## HfO2 (P42/nmc), +2% biaxial strain in the (001) plane
vdW-DF-cx results
lowest ω_opt(Γ) (< 0 if imaginary): -55.75 cm-1

## AgAu2 (Immm), -4.5% (001) biaxial strain, out-of-plane dimension fixed
PET-OMat-S (machine-learned potential) results
lowest ω_opt(Γ) (< 0 if imaginary): 81.72 cm-1

## KLiTa2O6 (R32)
SevenNet-0 (machine-learned potential) results
lowest ω_opt(Γ) (< 0 if imaginary): -166.6 cm-1

## HfTiS4 (I-4m2)
MACE-MPA-0 (machine-learned potential) results
lowest ω_opt(Γ) (< 0 if imaginary): -143.0 cm-1

## ZrAlB4 (Pmmm), -1% biaxial strain parallel to (001)
PBE results
lowest ω_opt(Γ) (< 0 if imaginary): 162.6 cm-1

## lead zirconate (PbZrO3) (Amm2), under uniaxial strain of -1.5% in the [010] direction
PBEsol results
lowest ω_opt(Γ) (< 0 if imaginary): -69.04 cm-1

## calcium sulfate (CaSO4) (F-43m), under uniaxial strain of -1% in the [111] direction
RPBE results
lowest ω_opt(Γ) (< 0 if imaginary): -42.64 cm-1
average high-frequency dielectric constant: 1.827
directionally averaged long-wavelength refractive index: 1.351
signed birefringence (nε − nω): -0.002
lab value: unstrained CaSO4 (anhydrite, Cmcm): electronic permittivity = 2.5 (polycrystal, at optical frequencies), size of the birefringence = 0.044 (single crystal, average value for the natural mineral); unstrained CaSO4 (orthorhombic, Cmcm): refractive index = 1.569 (single value listed)

## GeSn4C (P3m1)
PET-OMAD-S (machine-learned potential) results
lowest ω_opt(Γ) (< 0 if imaginary): 27.01 cm-1

## Al5P4As (Imm2), under uniaxial strain of -2% in the [100] direction
PBEsol results
lowest ω_opt(Γ) (< 0 if imaginary): 83.99 cm-1

## α-platinum dioxide (P-3m1)
rVV10 results
lowest ω_opt(Γ) (< 0 if imaginary): 487.5 cm-1

## Sc4YN5 (Immm)
SevenNet-0 (machine-learned potential) results
lowest ω_opt(Γ) (< 0 if imaginary): 141.3 cm-1

## Cd2SSe (P-6m2), +1.2% biaxial strain parallel to (0001)
PBEsol results
lowest ω_opt(Γ) (< 0 if imaginary): 55.57 cm-1

## TiBi (P63/mmc)
r2SCAN results
lowest ω_opt(Γ) (< 0 if imaginary): 101.1 cm-1

## PtAu (P-6m2), +1.5% biaxial strain parallel to (0001)
revPBE results
lowest ω_opt(Γ) (< 0 if imaginary): 25.31 cm-1

## GaAlN2 (P3m1), -3% biaxial strain parallel to (0001)
PBEsol results
lowest ω_opt(Γ) (< 0 if imaginary): 80.66 cm-1
average high-frequency dielectric constant: 5.089
directionally averaged long-wavelength refractive index: 2.256
signed birefringence (nε − nω): 0.075
lab value: Al0.5Ga0.5N (alloy, P63mc): electronic permittivity = 4.4 (film, in the basal plane, infrared ellipsometry)

## germanium monosulfide (GeS), 2D form
optB88-vdW results
remark: doubtful: it relaxed to a cell whose proportions differ from the given one's by over 8%
lowest ω_opt(Γ) (< 0 if imaginary): 89.15 cm-1